Computed values

When HfZrCrMo3 in R3m is calculated with PET-OMat-S (machine-learned potential), the lowest zone-centre optic mode frequency (negative when imaginary) is 133.0 cm⁻¹.
We ran r²SCAN on ordered K₀.₅Rb₁.₅PdO₂ in Cm and found that its ΔHf is -1.13 eV per atom.
We ran PBEsol on ordered ScTe₀.₅S₀.₅ in P6₃/mmc and found that its bulk modulus is 90 GPa.
We ran r²SCAN on ScBiO₄ in P2/c and found that its avg. distance from Sc to its 8 NNs is 2.402 angstrom.
When ordered AlTe₀.₅S₀.₅ in C2/m is calculated with rev-vdW-DF2, the ΔHf is -0.70 eV per atom.
When rhombohedral perovskite KNbO₃ is calculated with PBEsol, the ΔHf is -2.60 eV per atom. In experiments on KNbO3 (orthorhombic perovskite, Amm2), the formation enthalpy is -1336 kJ/mol (powder, 298 K, oxide melt solution calorimetry with thermochemical cycle).
We ran PBEsol on RbCs₂As in Fm-3m and found that its lowest zone-centre optic mode frequency (negative when imaginary) is 45.43 cm⁻¹ and its double refraction (ne − no) is 0.000.
We ran PBEsol on InGaAl2N4 in R-3m (remark: without LO-TO splitting) and found that its highest phonon wavenumber at q = 0 (without LO–TO splitting) is 718 cm⁻¹.
When beta-NbH is calculated with LDA, the atomic volume is 9.9 Å³ per atom.
We ran SevenNet-l3i5 (machine-learned potential) on NaSrIrH6 in F-43m and found that its longitudinal wave velocity of the polycrystalline aggregate is 3.589 km s⁻¹, its S-wave velocity of the polycrystalline material is 1.776 km s⁻¹ and its elastic-constant Debye temperature TD is 260.6 K.
When alpha-TiAu is calculated with PBEsol (remark: without LO-TO splitting), the highest phonon wavenumber at q = 0 (without LO–TO splitting) is 290 cm⁻¹.
When SrCa₅S₂Se₄ in C2/m is calculated with rev-vdW-DF2 (remark: doubtful: it includes the strain energy of another functional's geometry), the ΔHf is -2.18 eV per atom.
We ran r²SCAN+D3(BJ) on ZnAsS₃ in C2/m and found that its conduction-band effective mass is 0.54 m_0.
When Ta₃Ti₅ in P4/mmm is calculated with LDA (VWN), the DOS near EF (about ±0.2 eV) is 2.049 states/eV per atom.
We ran r²SCANh on In2SbP in Cm (remark: doubtful: it includes the strain energy of another functional's geometry) and found that its ΔH_mix relative to InSb (P63mc) and InP (P63mc) is 57.09 meV/atom.
We ran PBEsol on Sr₂CaPbTe₄ in P2/m and found that its lowest zone-centre optic mode frequency (negative when imaginary) is 39.40 cm⁻¹.
When Bi2OS2 in P4/nmm (+6.75% shear strain between [001] and [100]) is calculated with rVV10 (remark: without LO-TO splitting), the highest phonon wavenumber at q = 0 (without LO–TO splitting) is 447 cm⁻¹.
When Sc₄Au₃In in R-3m is calculated with LDA (remark: doubtful: it includes the strain energy of another functional's geometry), the ΔHf is -0.78 eV per atom.
When Hf3Sn in Pm-3n (on the lattice of Nb3Sn) is calculated with WC, the calculated band gap Eg is 0.00 eV.
When LiCuGa₂SeS₃ in Cm is calculated with DD-r²SCANH, the calculated band gap Eg is 2.47 eV.
When NaTaOCl₄ in C2 ((100) in-plane biaxial strain of -1.6%) is calculated with LDA, the strain energy is 6.537 meV/atom and the ⟨σ∥⟩ (tension positive) is -3.159 GPa.
We ran HSE06 on LaIrGeN in P4/nmm and found that its lowest zone-centre optic mode frequency (negative when imaginary) is 64.15 cm⁻¹.
When ordered LaNiGe₀.₅Si₀.₅ in P-6m2 is calculated with PBEsol, the bulk modulus is 97 GPa.
When Sc4Bi2AsTe in Cmmm is calculated with PBEsol, the longitudinal wave velocity of the polycrystalline aggregate is 4.278 km s⁻¹, the S-wave velocity of the polycrystalline material is 2.429 km s⁻¹ and the elastic-constant Debye temperature TD is 278.0 K.